TaNbCN (space group R3m) by PBEsol => volume per atom 10.8 Å^3/atom
2H-tungsten(IV) selenide (space group P6₃/mmc, #194) by LDA (VWN) => calculated direct band gap 1.507 eV [observed: smallest direct gap 1.62 eV (300 K, piezoreflectance)]
cubic stannous telluride, -1% biaxial strain parallel to (110) by revPBE => strain energy per atom 1.733 meV per atom, mean biaxial stress (tension positive) -0.783 GPa
Cs₄KF₅ (space group C2/m, #12) by PBE => electron effective mass m* 0.45 mₑ
Ge₄ScBi₃Te₁₀ (space group Pm, #6) by PBEsol => volume per atom 30.8 Å^3/atom
TiPtSi₂ (space group P2₁/m, #11), +0.75% biaxial strain parallel to (001) by r²SCAN => DOS within ~0.2 eV of EF 0.292 states/eV per atom
YSc₂InN₄ (space group I4/mmm, #139), +2.25% uniaxial deformation along [100], cell otherwise fixed by PBE => calculated direct band gap 0.656 eV
Al4PAs3 (space group Pmm2) by RPBE => calculated E_gap 1.46 eV